Calculated properties

With r2SCAN, we obtain for TiIn2Ge (P63/mmc) a heat of formation of -0.04 eV per atom.

Calculations on ZrMoO5 (P-1) with r2SCAN+rVV10 yield a volume per atom of 13.5 Å^3/atom.

With r2SCAN, we obtain for Li2BeTiO4 (I-4) a compression modulus of 101 GPa.

With r2SCAN, we obtain for PtSi3 (R-3m) a heat of formation of -0.28 eV per atom.

Calculations on Rh2Se3 (R-3) with r2SCAN yield a heat of formation of -0.47 eV per atom.

Experiment gives SiSe2 (Ibam) a formation enthalpy of -180 kJ/mol (298 K, thermochemical tables). With r2SCAN+rVV10, we obtain for silicon(IV) selenide (SiSe2) (P21/c) a heat of formation of -0.50 eV per atom.

Calculations on NiCo2S6 (Pbca) with r2SCAN yield a volume per atom of 14.5 Å^3/atom.

With r2SCAN, we obtain for In2Al (P-3) a heat of formation of 0.01 eV per atom.

With r2SCAN+rVV10, we obtain for KNbMoO6(110) surface (P41) a surface energy of 0.68 J/m2.

With r2SCAN+U, we obtain for delafossite silver iron oxide (R-3m) a heat of formation of -1.17 eV per atom.

With r2SCAN, we obtain for MnZr3N5 (P21/c) (remark: the magnetic order is undecided) a maximum local magnetic moment of 3.32 μB, a saturation magnetization of 0.00 T, a magnitude of the spin polarisation P at the Fermi energy of 0.00 % and an energy gain of the FM state over the most stable alternative spin configuration of -3 meV per magnetic atom.

With r2SCAN, we obtain for Zr2GeN4 (P212121) a volume per atom of 12.8 Å^3/atom.

Calculations on AgBiRuO4 (Pnma) with r2SCAN+rVV10 yield a calculated energy band gap of 0.27 eV.

Calculations on Ta2Cr2C3 (R-3m) with r2SCAN yield a heat of formation of -0.37 eV per atom.

Calculations on NiIrCu (P4/nmm) with r2SCAN yield a volume per atom of 12.2 Å^3/atom.

Calculations on Ti16CrAl15 (P4/mmm) with r2SCAN yield a maximum local magnetic moment of 3.00 μB, a saturation magnetization of 0.09 T, a magnitude of the spin polarisation P at the Fermi energy of 16 % and an energy gain of the FM state over the most stable alternative spin configuration of -39 meV per magnetic atom.